{"compound": "MgCdO2", "space_group": "#166", "method": "r²SCAN", "lattice constant a [Å]": 3.140, "c [Å]": 15.75, "ρ [g/cm³]": 6.248, "nearest-neighbor distance averaged over all atoms [Å]": 2.192, "smallest first-neighbour distance of oxygen [Å]": 2.141, "longest center-to-vertex distance in the O coordination polyhedron [Å]": 2.344}
{"compound": "Mg3SSe2", "space_group": "#71", "system": "(001) in-plane biaxial strain of -1%", "method": "SOGGA11", "strain energy per atom [meV/atom]": 1.922, "average in-plane stress (tensile positive) [GPa]": -1.503}
{"compound": "anatase titanium dioxide", "space_group": "#141", "system": "ε = +1.5% along [110], all other strain components zero", "method": "r²SCAN", "nearest-neighbor distance averaged over all atoms [Å]": 1.951, "smallest first-neighbour distance of oxygen [Å]": 1.951, "longest center-to-vertex distance in the O coordination polyhedron [Å]": 1.989}
{"compound": "Ga5Sb3Te3", "space_group": "Pmm2", "method": "LAK", "remark": "doubtful: it includes the strain energy of another functional's geometry", "formation energy from the elements [eV atom⁻¹]": -0.3}
{"compound": "Hf2SSeTe2", "space_group": "#156", "method": "HSE06+D3(BJ)", "density of electronic states g(E) within roughly 0.4 eV on either side of the Fermi level [states/eV per atom]": 0.166}
{"compound": "h-boron nitride", "system": "strained +2.4% in shear between [11-20] and [0001]", "experimental value": "BN (hexagonal (layered), P63/mmc): smallest direct gap = 6.42 eV (film, 300 K, photocurrent excitation spectroscopy)", "method": "GW (G₀W₀@r2SCAN)", "calculated lowest direct band-gap energy E_dir [eV]": 6.549}
{"compound": "Cu10InSn", "space_group": "#12", "system": "(010) in-plane biaxial strain of -1.6%", "method": "r²SCAN", "min. optical phonon freq. at Γ (imag. as negative) [1/cm]": 40.00}
{"compound": "3R-NbS2", "space_group": "R3m", "system": "+1% biaxial strain in the (0001) plane", "method": "PBEsol+DMFT", "long-time d-shell moment in the paramagnet (maximum over sites) [Bohr magnetons]": 0.273, "largest instantaneous d-shell magnetic moment [Bohr magnetons]": 1.691, "mass enhancement factor": 1.202}
{"compound": "HfTiZr2S6Se2", "space_group": "#8", "method": "MACE-MPA-0+D3(BJ) (machine-learned potential)", "mean atomic volume [Å³ per atom]": 22}
{"compound": "Cs2ZnSiTe4", "space_group": "I-42m", "method": "GGA-PBEsol", "elastic Debye temperature θD [K]": 136.0}
{"compound": "Sc2SSe2", "space_group": "#71", "system": "under biaxial strain of +3% in the (001) plane, other dimensions fixed", "method": "r²SCAN", "nearest-neighbor distance averaged over all atoms [Å]": 2.663, "smallest first-neighbour distance of sulfur [Å]": 2.645, "longest center-to-vertex distance in the S coordination polyhedron [Å]": 2.645}
{"compound": "stannite Cu2HgGeTe4", "space_group": "#121", "method": "LDA", "min. optical phonon freq. at Γ (imag. as negative) [1/cm]": 38.58}